Simulation summary

layered α-lithium aluminum oxide, ε_biax = -0.5% in the (0001) plane by DFT (PBEsol) → computed energy band gap 6.51 eV
manganese disulfide [Fd-3m] by DFT (PBE) → net magnetic moment μ 0.96 μB per atom
ZnCd5S6 [P3m1], ε_biax = +0.5% in the (0001) plane by DFT (PBEsol) → lowest optical phonon frequency at Γ (imaginary shown as negative) 26.85 cm^-1
pyrite-type CdS2 by DFT (PBEsol) (remark: without LO-TO splitting) → highest-frequency Γ mode without LO–TO splitting 489 cm^-1
AgScRb2Br6 [Fm-3m], (111) biaxial strain, ε∥ = +4.5%, ε⊥ = 0 by PET-OMat-S (machine-learned potential) → energy difference ΔE with respect to the unstrained lattice 17.87 meV/atom, ⟨σ∥⟩ (tension positive) 1.648 GPa
ordered PbHf0.5Ti0.5O3 [P4mm], ε_biax = -1.5% in the (001) plane by DFT (LDA) → (001) out-of-plane strain 2.035 %
Bi2CoMn4 [I4/mcm] by DFT (PBE) → heat of formation 0.22 eV atom⁻¹
WZrO5 [Pmn2_1], ε_biax = +2.4% in the (010) plane by vdW-DF-cx → electron effective mass 0.53 mₑ
ordered Hf0.5Ti0.5CO4 [I-4m2], external pressure of 1.5 GPa by vdW-DF-cx (remark: doubtful) → electron effective mass 3.54 mₑ
AlLuLa2O6 [C2/m] by MACE-MPA-0+D3(BJ) (machine-learned potential) → lowest optical phonon frequency at Γ (imaginary shown as negative) 86.15 cm^-1
TiCrCN [R3m] by SevenNet-l3i5 (machine-learned potential) (remark: not the ground state; without LO-TO splitting) → highest-frequency Γ mode without LO–TO splitting 647 cm^-1
GeBi2Te4 [I-4m2] by SevenNet-l3i5 (machine-learned potential) (remark: without LO-TO splitting) → highest-frequency Γ mode without LO–TO splitting 107 cm^-1 [observed: GeBi2Te4 (R-3m): highest zone-centre phonon 159.8 cm⁻¹ (single crystal, 4 K, Raman scattering)]
Zr2CN [R-3m], ε_biax = +0.75% in the (0001) plane by PBE+SOC → mean density of states in a window of roughly ±0.2 eV centred on EF 0.249 states/eV per atom, avg. Fermi velocity vF 8.036 10⁵ m/s
ordered In0.5Ga0.5N [P-4m2], -1% [100] uniaxial strain by GLLB-SC → computed direct gap Eg,dir 0.818 eV [observed: In0.5Ga0.5N (alloy, wurtzite, P63mc): band gap 1.75 eV (film, 295 K, optical absorption)]
AuCu3-type In3Y by DFT (PBEsol) → mean density of states in a window of roughly ±0.2 eV centred on EF 0.470 states/eV per atom, VRH shear modulus G 30.44 GPa, E_VRH 78.62 GPa, second-order elastic constant C11 100.5 GPa, second-order elastic constant C12 44.00 GPa, second-order elastic constant C44 31.98 GPa
Ti2LaKO6 [P4/mmm] by DFT (LDA) (remark: doubtful) → hole conductivity effective mass (directional harmonic mean) 1.164 mₑ
AlTaHfC [P-6m2] by DFT (PBEsol) → mean density of states in a window of roughly ±0.4 eV centred on EF 0.288 states/eV per atom
WHfO5 [Pm] by PET-OMat-S (machine-learned potential) → atomic volume 14.3 A^3/atom
LiAuS [Fddd], +3% biaxial strain in the (100) plane, other dimensions held by DFT (PBE) → ⟨σ∥⟩ (tension positive) 2.300 GPa
HgY [Pm-3m] by DFT (r2SCAN) → second-order elastic constant C44 41.29 GPa, Voigt-Reuss-Hill Poisson ratio ν_VRH 0.312, polycrystalline P-wave velocity 3.501 km/s, isotropic aggregate VS 1.828 km/s, θD from the mean sound velocity 207.0 K
Zr2PbBaO6 [Pmm2], ε_biax = +1.5% in the (001) plane by vdW-DF → energy difference ΔE with respect to the unstrained lattice 5.600 meV/atom, ⟨σ∥⟩ (tension positive) 3.636 GPa
Mo3WS8, sheet, +0.8% biaxial strain in its plane by HSE06@PBE → computed energy band gap 2.07 eV
ordered AlAs0.5Sb0.5 [Cm], ε_biax = +1.6% in the (100) plane by DFT (PBE) → computed direct gap Eg,dir 0.620 eV
Bi2In2ScAs [P-6m2] by MACE-MPA-0 (machine-learned potential) (remark: doubtful: it includes the strain energy of another functional's geometry) → heat of formation -0.14 eV atom⁻¹